CsCl-type IrGa (Pm-3m) / DFT (r2SCAN) / mean linear thermal expansion coefficient at 300 K: 9.862 10⁻⁶/K / mean Grüneisen parameter at 300 K: 2.553
AuScGe (F-43m), uniaxially strained by +1.6% along [111], zero transverse strain / hybrid DFT (HSE06) / computed smallest direct gap: 1.076 eV
Zn4BeSSe4 (R3m) / hybrid DFT (HSE06) / computed band gap: 2.74 eV
V2GeSi3 (Amm2) / DFT (r2SCAN) / density of states within about 0.2 eV of the Fermi level: 0.397 states/eV per atom / Drude plasma energy (mean over directions): 4.837 eV / resistivity times mean free path, ρλ (mean over directions): 11.91 10⁻¹⁶ Ω m²
Mo4Ta2C3N3 (P3m1) / hybrid DFT (HSE06) / density of states within about 0.4 eV of the Fermi level: 0.275 states/eV per atom
AlPt6Ta (P4/mmm) / TM / energy of formation: -0.71 eV per atom
Rb3K3Te2F2 (Fmmm) / PET-MAD-S 1.6 (machine-learned potential) / shear modulus (Hill average): 13.35 GPa / Young's modulus (Hill average): 33.33 GPa / highest zone-centre vibration of the computed cell: 237.1 cm⁻¹ / energy of mixing from Rb3TeF and K3TeF in the Pm-3m structure: 9.161 meV/atom / Poisson's ratio (Hill average): 0.248 / longitudinal speed of sound in a polycrystal: 3.346 km/s
Be4CsAs3 (P4/mmm) / DFT-PBEsol (remark: doubtful) / mean electronic relative permittivity: 9.420 / mean lattice thermal conductivity at 300 K: 4.819 W/(m K) / lattice thermal conductivity across the c axis at 300 K: 6.378 W/(m K) / lattice thermal conductivity along the c axis at 300 K: 1.699 W/(m K) / mean lattice thermal conductivity at 300 K with a single isotope of each element: 4.819 W/(m K) / long-wavelength refractive index (mean over directions): 3.069
NbRb3Se3Te (R3m) / r2SCAN+D3(BJ) / mean electron mass: 1.22 electron masses
YSc2GaN4 (Cmmm), -2.4% biaxial strain in the (001) plane / DFT (r2SCAN) (remark: without LO-TO splitting) / top optical phonon: 649 cm⁻¹
HfCr2SiC4 (P3m1) / WC / volume: 11.4 Å³ per atom
GeIn2S2Te2 (R3m) / hybrid DFT (HSE06) / computed band gap: 0.00 eV
PtNiMoTa (Pmmm) / SCAN+rVV10 / energy of formation: -0.43 eV per atom
magnesium boronitride (P4/mmm), at 4 GPa / hybrid DFT (HSE06) / volume: 10.3 Å³ per atom [observed: Mg3BN3 (P63/mmc) at ambient pressure: volume = 12.46 Å³/atom (diffraction)]
B11 AuTi (P4/nmm) / RPA@r2SCAN / energy of formation: -0.45 eV per atom
Zn2MgSrGe2 (P-3m1), ε_biax = -2.4% in the (0001) plane, all other strains zero / DFT (r2SCAN) / density of states within about 0.2 eV of the Fermi level: 0.109 states/eV per atom / mean in-plane stress, positive in tension: -5.170 GPa
potassium hexafluoroantimonate(V) (R-3) / DFT (r2SCAN) / mean electron mass: 0.83 electron masses
SrBaH3Br (C2/m) / HSE06+BSE / refractive index at 589 nm with excitons: 2.247
IrMo3Zr2 (R-3m) / DFT-PBEsol / density of states within about 0.2 eV of the Fermi level: 0.762 states/eV per atom
Ga2Al2N3P (P3m1), on the lattice of In2Al2N3P / hybrid DFT (HSE06) / lowest optical phonon at the zone centre (negative if imaginary): 86.56 cm⁻¹
beryllium sulphide (P42/mnm) / MACE-MPA-0 (machine-learned potential) / volume: 15.2 Å³ per atom
LuAg2 (I4/mmm) / optPBE-vdW / density of states within about 0.2 eV of the Fermi level: 0.355 states/eV per atom / mean Fermi velocity: 6.565 10⁵ m/s / Drude plasma energy (mean over directions): 4.960 eV / Drude plasma energy (in the basal plane): 5.094 eV / Drude plasma energy (along c): 4.682 eV / resistivity times mean free path, ρλ (mean over directions): 15.68 10⁻¹⁶ Ω m²
C3Ge2Si (Imm2) / DFT-PBEsol (remark: without LO-TO splitting) / top optical phonon: 938 cm⁻¹
CdHgZn2Te4 (P-4m2) / r2SCAN+D4 (remark: doubtful: it includes the strain energy of another functional's geometry) / energy of formation: -0.44 eV per atom